SnAuPdZr in F-43m by HSE12s -> calculated band gap 0.00 eV
AlZnPdRh in P4mm by LDA -> atomic volume 13.1 Å3/atom
ScLuLa6O2 in Fm-3m, +0.5% biaxial strain parallel to (001) by rMS-RPBEl -> atomic volume 27.3 Å3/atom
GaAgCuBO4 in I-4 by r2SCAN (remark: without LO-TO splitting) -> highest optical phonon frequency at Γ 863 cm^-1
ZnCu3W2 in P4/mmm, at the lattice parameters of W2Ir3Zn by LDA -> calculated band gap 0.00 eV
Ca3SSe2 in P-3m1 by HSE06 -> calculated minimum direct band gap 4.003 eV
InY5N6 in P2/m, +0.8% biaxial strain parallel to (010) by PET-OMat-S (machine-learned potential) -> lowest Γ-point phonon frequency excluding acoustic modes (imaginary reported as negative) 78.88 cm^-1
Y2CS in R3m, -1.5% biaxial strain parallel to (11-20) by r2SCAN -> elastic strain energy 6.649 meV/atom, average in-plane stress (tensile positive) -3.721 GPa
PtBa in R-3m by PBEsol -> atomic volume 36.3 Å3/atom [experiment: PtBa (P63/mmc): volume = 30.01 Å³/atom (293 K, diffraction)]
Al2Ga2N3As in Cm by MACE-MPA-0 (machine-learned potential) -> atomic volume 13.9 Å3/atom
ZnAgCoSc in Imm2 by HSE12s -> atomic volume 16.7 Å3/atom
HfK2BaSe3S in P1 by HSE06 -> calculated minimum direct band gap 3.834 eV